Computed values

When C5FeO5 (space group C2/c) is calculated with r2SCAN+D3(BJ), the cell volume per atom is 15.0 Å³ per atom. When it is measured, the volume is 16.01 Å³/atom (diffraction).

We ran SevenNet-0 (machine-learned potential) on copper stannate (space group No. 148) (remark: without LO-TO splitting) and found that its highest-frequency Γ mode without LO–TO splitting is 523 cm^-1.

When CsCuF6 (space group No. 148) (biaxially strained by +1.5% in the (10-10) plane) is calculated with DFT-HSE06, the calculated minimum direct band gap is 2.966 eV, the strain energy is 0.648 meV/atom and the average of the two in-plane principal stresses (tension taken as positive) is 0.391 GPa.

We ran mBEEF on KAlS2 (space group No. 5) and found that its electron effective mass is 0.42 m_e.

We ran DFT (LDA) on a 2D sheet of WMoO6 (in-plane ε_xx = ε_yy = +1%) and found that its calculated VBM–CBM gap is 1.40 eV.

We ran HSE03 on Ca2CeIr (space group Cmcm) and found that its total magnetic moment per atom is 0.26 μB per atom.

When CdHg3Zn4Se8 (space group No. 156) (biaxially strained by +0.8% in the (10-10) plane) is calculated with DFT-r2SCAN, the cell volume per atom is 26.1 Å³ per atom.

When In2GaAlSb4 (space group Amm2) is calculated with DFT-r2SCAN (remark: doubtful: the gap is so narrow that the bands may be inverted), the hole conductivity effective mass (directional harmonic mean) is 0.055 m_e.

When BaSr2Bi2O6 (space group No. 139) is calculated with WC, the calculated minimum direct band gap is 1.243 eV.

When BaIn2O4 (space group No. 166) is calculated with r2SCAN+D3(BJ), the elastic stiffness constant C44 is 36.92 GPa and the Poisson's ratio ν_H in the Hill approximation is 0.375.

We ran SevenNet-l3i5 (machine-learned potential) on Mo2Cr3C2 (space group C2/m) (-1.2% uniaxial strain along [100]) and found that its strain energy is 1.227 meV/atom and its tension-positive uniaxial stress is -3.148 GPa.

We ran DFT-HSE06 on MgGaF5 (space group C2/c) (-1.2% biaxial strain in the (100) plane) and found that its lattice constant a is 8.413 Å, its lattice constant b is 5.930 Å, its cell parameter along the c axis is 7.370 Å, its theoretical density is 3.821 g/cm³, its mean distance to the closest neighbouring atom is 1.869 Å and its minimum distance from F to its nearest neighbors is 1.826 Å.